When unstrained HfSe2 (P-3m1) is measured, the band gap is 1.24 eV (300 K, transmittance and thermoreflectance). Within r²SCAN+D3(BJ), 1T-hafnium(IV) selenide [P3̄m1] (-3.6% biaxial strain in the (0001) plane, other dimensions held) is found to have a calculated energy band gap of 0.22 eV.
TiTe₂S [P2₁/m] was studied in BEEF-vdW, where its enthalpy of formation equals -0.64 eV atom⁻¹.
gittinsite (CaZrSi₂O₇) was studied in DFT-r2SCAN, where its mean Si–neighbor distance (4 nearest neighbors) equals 1.630 angstrom.
Within PET-MAD-S 1.6 (machine-learned potential), LaTiCu₂Ga [I4̄m2] is found to have an elastic stiffness c44 of 33.10 GPa, a ν_VRH of 0.336, a speed of sound (longitudinal, polycrystalline) of 4.441 km s⁻¹, a S-wave velocity of the polycrystalline material of 2.206 km s⁻¹ and a θD from the mean sound velocity of 277.9 K.
Within DFT-PBEsol, BaAgAl₂Si [Imm2] is found to have a θD from the mean sound velocity of 351.9 K.
Within DFT-PBEsol, ordered Cr₂Al₀.₅In₀.₅B₂ [C2/m] is found to have a D(E) averaged from about 0.4 eV below to about 0.4 eV above EF of 0.642 states/eV per atom, a Hill shear modulus of 134.9 GPa, a Young's modulus E in the Hill approximation of 336.0 GPa, a max. Γ phonon freq. (computed cell) of 898.6 cm⁻¹, an energy relative to the composition-weighted average of Cr₂AlB₂ and Cr₂InB₂ in their Cmmm forms of 35.36 meV atom⁻¹ and a ν_VRH of 0.246.
Within DFT-HSE06, TiSiO4 [Cmmm] (remark: doubtful: it includes the strain energy of another functional's geometry) is found to have an enthalpy of formation of -2.95 eV atom⁻¹.
Within TM, MgYNO [P4/mmm] is found to have an enthalpy of formation of -2.17 eV atom⁻¹.
Ga4BiAs3 [P-43m] was studied in GFN1-xTB (tight binding), where its volume equals 27.3 Å^3/atom.
Within DFT-r2SCAN, SrPbSn₂O₆ [R3] (-0.8% uniaxial strain along [0001]) (remark: without LO-TO splitting) is found to have a top zone-centre optical mode of 612 cm⁻¹.
ZrVGe [I4/mmm] was studied in DFT-PBEsol, where its volume equals 16.5 Å^3/atom.
Within DFT-HSE06, α-iron disilicide (-0.8% biaxial strain in the (001) plane) (remark: without LO-TO splitting) is found to have a top zone-centre optical mode of 581 cm⁻¹.